crystal & space group & case & experimental value & functional & remark & result \\
\hline
MoSn₃S₇Te & P3m1 & - & - & r²SCAN+rVV10 & - & formation energy -0.46 eV per atom \\
NiCuAl₂ intermetallic & Imm2 & - & - & EAM (force field) & doubtful: it relaxed to a cell whose proportions differ from the given one's by over 8% & mean atomic volume 14.1 Å³/atom \\
Sb₈S₉ & R3̄m & under uniaxial strain of -2.4% in the [11̄00] direction, other dimensions fixed & - & rev-vdW-DF2 & - & E_strain 4.487 meV per atom; uniaxial stress (tension positive) -2.391 GPa \\
Nb₂V₃Mo intermetallic & R3̄m & biaxial ε∥ = -2%, (0001) plane & - & PBEsol & - & E_strain 10.89 meV per atom; mean in-plane stress σ∥ (positive = tensile) -5.835 GPa \\
VW₂AlC₂ (vanadium tungsten aluminum carbide) & P6₃/mmc & - & - & PET-OMat-S (machine-learned potential) & without LO-TO splitting & maximum zone-center phonon frequency (no LO-TO splitting) 708 cm⁻¹ \\
UNiBi2 & P4/nmm & - & - & PET-OMat-S (machine-learned potential) & not the ground state & elastic constant C44 15.79 GPa; Poisson's ratio (Voigt–Reuss–Hill average) 0.345; longitudinal wave speed cL in a polycrystal 2.839 km s⁻¹; transverse acoustic velocity vT in polycrystalline form 1.381 km s⁻¹; ΘD (elastic) 160.7 K \\
Na₂HgMnCl₆ (sodium mercury manganese chloride) & R3 & collinear AFM, moments changing sign from one (0001) plane to the next & - & r2SCAN & - & maximum spin magnetic moment on a single atom 4.506 μB; energy difference ΔE with respect to the ferromagnetically initialised state -7.43 meV per Mn atom \\
PbS₂O₈ & C2/m & - & - & DD-PBE0 & - & calculated minimum direct band gap 3.197 eV; median photon energy hν for optical transitions 11.22 eV \\
TlNbF₈ (thallium niobium fluoride) & Amm2 & - & - & PBEsol & - & mean atomic volume 13.7 Å³/atom \\
SrCd₂YTe₄ (strontium cadmium yttrium telluride) & Imma & Imma ordering, 46% unlike pairs & - & PBEsol & doubtful: the average over energy may be far from the value at the Fermi level itself, and can even change the other way & N(E) within ~0.4 eV of EF 0.411 states/eV per atom \\
BiCuHf2N4 & Cmcm & - & - & HSE06 & - & calculated electronic band gap 0.76 eV \\
NaHgSe & C2/m & +2% uniaxial strain along [001], other dimensions held & - & B3PW91 & - & calculated minimum direct band gap 2.345 eV \\
Sn₅S₆ (tin sulfide) & C2/m & - & - & PBEsol & - & cell parameter a 6.861 Å; cell parameter along the b axis 11.81 Å; c 6.864 Å; density 4.954 g/cm^3; average nearest-neighbor distance 2.725 Å; angle between the a and c axes of the conventional cell 108.7 deg \\
BaSr₂Bi₂O₆ (barium strontium bismuth oxide) & I4/mmm & - & - & LDA & - & direction-averaged hole mass mh (harmonic mean) 0.252 mₑ \\
RhNi₃Cu₄ intermetallic & I4/mmm & at a pressure of 20 GPa & - & r2SCAN & - & cell parameter a 3.464 Å; c 14.01 Å; density 10.53 g/cm^3; average nearest-neighbor distance 2.424 Å; d_min(Cu–first shell) 2.415 Å; longest Cu–neighbour distance in the first coordination sphere 2.510 Å \\
Cd5SeTe4 & I-4 & +2.25% shear strain between [110] and [001] & unstrained Cd5SeTe4 (alloy, F-43m): band gap 1.43 eV (photoluminescence) & PBE0@PBE & - & calculated minimum direct band gap 1.895 eV \\